formula	space group	system	theory	remark	result	experimental value
trigonal ordered W₀.₂₅Mo₀.₇₅S₁.₇₅Te₀.₂₅	P3m1	-1% isotropic strain within the (0001) plane	PBE+D3(BJ)	-	volume 17.8 Å³/atom	-
tetragonal SiGa	I4̄m2	at the lattice parameters of SiSn	r2SCAN	-	density of states within about 0.2 eV of the Fermi level 0.528 states/eV per atom; mean Fermi velocity 9.836 10⁵ m/s	-
tetragonal Sr₂YFe₃O₈	P4/mmm	-	r2SCAN	-	largest spin moment on one atom 3.930 μB	-
hexagonal SnMoS₄	P6̄m2	-	r²SCAN+rVV10	-	formation energy -0.57 eV/atom	-
cubic Mn₃NiN	Pm3̄m	-	SCAN	doubtful	volume 11.6 Å³/atom	volume 11.74 Å³/atom (diffraction)
trigonal NbMoCN	P3m1	+1.5% uniaxial deformation along [0001]	PBEsol	-	calculated band gap 0.00 eV	-
infinite-layer SrFeO₂	-	spin-unpolarized	optB88-vdW	-	density of states within about 0.4 eV of the Fermi level 1.118 states/eV per atom; energy relative to the ferromagnetic start 740.8 meV per Fe atom	-
trigonal SrMg₂Bi₂	P3̄m1	at the lattice parameters of CaMg₂Bi₂	PBEsol	-	electron effective mass 0.27 m_e	-
trigonal Pd₅NiTe₆	P3̄m1	-	PBE	-	formation energy -0.32 eV/atom	-
C15 Laves phase BaPd₂	-	under biaxial strain of +2.4% in the (001) plane, other dimensions fixed	PET-MAD-S 1.6 (machine-learned potential)	-	energy relative to the unstrained cell 12.76 meV/atom; mean in-plane stress, positive in tension 3.846 GPa	-
hexagonal ZrCo₆Ge₃Si₃	P6̄m2	+0.8% uniaxial deformation along [11̄00]	LAK	-	density of states within about 0.4 eV of the Fermi level 0.503 states/eV per atom	-
hexagonal AgCu₂Sn	P6̄m2	-	PBEsol	-	density of states within about 0.2 eV of the Fermi level 0.351 states/eV per atom; mean Fermi velocity 8.756 10⁵ m/s; Drude plasma energy (mean over directions) 7.809 eV; Drude plasma energy (in the basal plane) 7.914 eV; Drude plasma energy (along c) 7.596 eV; resistivity times mean free path, ρλ (mean over directions) 8.807 10⁻¹⁶ Ω m²	-
tetragonal BaEuSi₄As₄	P4₂mc	-	PBE+U	-	formation energy -0.50 eV/atom	-
tetragonal TaVSe₅	I4mm	-	PBE	doubtful: it includes the strain energy of another functional's geometry	formation energy -0.23 eV/atom	-
InCu3O2	Pmma	at 4 GPa	PBE+D3(BJ)	-	density of states within about 0.4 eV of the Fermi level 0.165 states/eV per atom	-
monoclinic InAl₂N₃	Cc	-	PBE0@PBE	-	calculated band gap 3.88 eV	-
wurtzite CdSe	-	-	r2SCAN	-	volume 28.9 Å³/atom	volume 28.05 Å³/atom (diffraction)
trigonal TlAlPAs	P3m1	-	PBEsol	-	formation energy -0.10 eV/atom	-
RhNi4	R-3m	-	PET-OMat-S (machine-learned potential)	-	bulk modulus 209 GPa	-
B2 RuAl	-	-	PBEsol	-	lattice constant a 2.976 Å; density 8.064 g/cm³; mean distance to the nearest neighbour 2.578 Å; shortest distance from Al to its first shell of neighbours 2.578 Å; longest distance from Al to its first shell of neighbours 2.578 Å	a = 2.992 Å (quoted from Fleischer et al.), density 7.95 g/cm³ (B2)
monoclinic AgCrHfS₄	P2/m	+0.8% uniaxial deformation along [100]	PBE	-	calculated band gap 0.26 eV	-
Zr2Fe	I4/mcm	+3.38% shear strain between [001] and [110]	LDA	-	density of states within about 0.2 eV of the Fermi level 1.006 states/eV per atom; energy relative to the unstrained cell 1.718 meV/atom; shear stress 0.902 GPa	-
spinel Sn₃N₄	Fd3̄m	at a pressure of 6 GPa	r2SCAN	-	electron effective mass 0.14 m_e	-
tetragonal BaMnSb₂	I4/mmm	-1.5% uniaxial deformation along [001]	PBEsol	-	mean transverse strain 0.426 %	-